DFT results

Na2ZnSiS2Se2 (Fmm2) by SCAN+rVV10 => volume 23.7 A^3/atom
Mg6PbO8 (Fm-3m) by DFT-HSE06 => theoretical minimum direct band gap 3.827 eV
2H-WS2 (P63/mmc), +0.75% biaxial strain in the (0001) plane by r2SCAN+D3(BJ) => volume 18.2 A^3/atom [experimental value: unstrained WS2 (P63/mmc): volume 17.68 Å³/atom (diffraction)]
BaSrPtI (P21/m) by r2SCAN+SOC => volume 35.4 A^3/atom
Tl2PbI4 (C2/m) by DFT-PBEsol (remark: without LO-TO splitting) => highest optical phonon frequency at Γ 98 cm⁻¹
MgZrPtAg (F-43m) by DFT-r2SCAN (remark: without LO-TO splitting) => highest optical phonon frequency at Γ 253 cm⁻¹
ScTiAu4Al2 (P4/mmm) by DFT-PBEsol => enthalpy of formation -0.62 eV atom⁻¹
Mo2S2SeTe (Cm) by r2SCAN+rVV10 => directionally averaged hole effective mass (harmonic mean) 0.883 m_0